DFT results

DD-RSH-CAM predicts that AlSb (F-43m) (-3.6% biaxial strain in the (001) plane, other dimensions held) has a theoretical E_g^dir of 2.588 eV. Experiment gives unstrained AlSb (zincblende, F-43m) a smallest direct gap of 2.39 eV (0 K).

r2SCAN+D3(BJ) predicts that delta-GaSe (uniaxially strained by +1% along [1-100]) has a strain energy of 0.721 meV per atom and a uniaxial tensile stress (negative in compression) of 0.938 GPa.

r2SCAN meta-GGA predicts that tetragonal MnFe2Pt (I4/mmm) (at the lattice parameters of MnFe2Ni) (remark: doubtful: it relaxed to a cell whose proportions differ from the given one's by over 8%) has a lowest Γ-point phonon frequency excluding acoustic modes (imaginary reported as negative) of 164.3 1/cm.

DFT (PBEsol) gives rhombohedral MgAgCl3 (R-3) (under biaxial strain of +4.5% in the (0001) plane) a lowest Γ-point phonon frequency excluding acoustic modes (imaginary reported as negative) of 25.47 1/cm, an average electronic part of the relative permittivity of 3.510, a long-wavelength refractive index n_∞ averaged over polarisation directions of 1.873 and an optical birefringence (extraordinary minus ordinary) of -0.101.

optB88-vdW predicts that cubic Mg2SiS4 (Fd-3m) has a V/N of 19 Å³ per atom.

DFT (PBEsol) predicts that Li2HgGeS2Se2 (C2) (remark: without LO-TO splitting) has a top zone-centre optical mode of 398 1/cm.

MACE-MPA-0 (machine-learned potential) predicts that orthorhombic RbLiBr2 (Immm) (at p = 6 GPa) has a V/N of 26 Å³ per atom. Experimentally, RbLiBr2 (Cmcm) at ambient pressure has a volume of 31.56 Å³/atom (diffraction).

rev-vdW-DF2 predicts that tetragonal ZrPdIn2 (P4/mmm) has an elastic stiffness coefficient c13 of 96.12 GPa, an elastic stiffness coefficient c33 of 133.9 GPa, an elastic stiffness coefficient c44 of 69.89 GPa, a Poisson's ratio from the Hill-averaged bulk and shear moduli of 0.326, a polycrystalline P-wave velocity of 4.314 km s⁻¹ and an isotropic aggregate V_S of 2.192 km s⁻¹.

DFT (PBEsol) predicts that Cd4SSeTe2 (R3m) (+0.5% biaxial strain in the (0001) plane) (remark: without LO-TO splitting) has a top zone-centre optical mode of 263 1/cm.

r2SCAN-L gives cubic MgLu3C (Pm-3m) (at the lattice parameters of MgY3C) a theoretical band gap of 0.0 eV.

HSE06 hybrid DFT predicts that rhombohedral La2OCl (R-3m) has a DOS near E_F (about ±0.2 eV) of 0.524 states/eV per atom, an average Fermi velocity of 5.104 10⁵ m/s, a G_VRH of 44.38 GPa, an E_VRH of 109.3 GPa, an elastic stiffness coefficient c11 of 134.1 GPa and an elastic stiffness coefficient c12 of 39.93 GPa.

HSE06 hybrid DFT gives cubic VIr7 (Fm-3m) a DOS near E_F (about ±0.2 eV) of 0.628 states/eV per atom, a G_VRH of 267.9 GPa, an E_VRH of 651.8 GPa, an elastic stiffness coefficient c11 of 653.1 GPa, an elastic stiffness coefficient c12 of 247.9 GPa and an elastic stiffness coefficient c44 of 323.1 GPa.

r2SCAN+D4 predicts that tetragonal Ga2Te5 (I4/m) (remark: doubtful) has a low-frequency dielectric constant of 22.

mBJ predicts that zinc blende InN (under biaxial strain of -3% in the (110) plane) has a theoretical E_g^dir of 0.601 eV. As measured, unstrained InN (zincblende, F-43m) has a band gap of 0.61 eV (direct).

DFT-LDA gives Y2Rh4Al3Ga (Amm2) (remark: doubtful: it includes the strain energy of another functional's geometry) an E_form of -0.8 eV/atom.

optB86b-vdW gives tetragonal B2NP (P-4m2) (at p = 4 GPa) a theoretical E_g^dir of 0.512 eV.

PET-OMAD-S (machine-learned potential) gives RbScO2 (P63/mmc) a lowest Γ-point phonon frequency excluding acoustic modes (imaginary reported as negative) of 67.85 1/cm.

DFT (PBEsol) gives cubic NaYRuH6 (F-43m) (under biaxial strain of -2.4% in the (111) plane) a V/N of 9 Å³ per atom.

HSE06 hybrid DFT predicts that triclinic AlIn3N2PAs (P1) (uniaxially strained by -3% along [001]) (remark: without LO-TO splitting) has a top zone-centre optical mode of 674 1/cm.

HISS gives cubic Ag3SeO4F (P-43m) (remark: without LO-TO splitting) a top zone-centre optical mode of 907 1/cm.

HSE06 hybrid DFT gives tetragonal HfAlSe (P4/nmm) a B_0 of 113 GPa.

EAM (force field) gives monoclinic Pt2Cu (C2/c) a V/N of 14 Å³ per atom.

r2SCAN meta-GGA predicts that orthorhombic ScTaN2O (Pmc21) has a volumetric mass density of 7.434 g/cm³, a nearest-neighbor distance averaged over all atoms of 2.003 Å, an a of 3.812 Å, a unit-cell edge length b of 5.566 Å, a unit-cell parameter c of 5.683 Å and a ⟨d⟩ from the Sc site to its 6 NNs of 2.309 Å.

HSE06+D3(BJ) predicts that BiGaO3 (R-3) has a θ_D^el of 296.0 K.

DFT (PBEsol) gives rhombohedral Ca2Mg3Zn (R-3m) a B_0 of 34 GPa.

HSE06 hybrid DFT gives tetragonal BaSc2As2 (I4/mmm) a theoretical band gap of 0.0 eV.

HISS gives triclinic TaP2 (P-1) a V/N of 16 Å³ per atom.

rVV10 gives monoclinic MgNbVO2F8 (Cm) (+3.6% [100] uniaxial strain, lateral dimensions fixed) (remark: without LO-TO splitting) a top zone-centre optical mode of 1063 1/cm.

DFT (PBEsol) gives B11 TiAu (P4/nmm) a bulk resistivity at room temperature of 15 μΩ·cm.

DFT (PBEsol) predicts that NaIrSe2 (P-3m1) (remark: without LO-TO splitting) has a top zone-centre optical mode of 226 1/cm.

PET-OMAD-S (machine-learned potential) predicts that orthorhombic HgSnSe (Cmme) (at p = 4.5 GPa) has a V/N of 23 Å³ per atom.

r2SCAN meta-GGA gives orthorhombic Ta3Ir5 (Amm2) (at p = 12 GPa) (remark: without LO-TO splitting) a top zone-centre optical mode of 227 1/cm.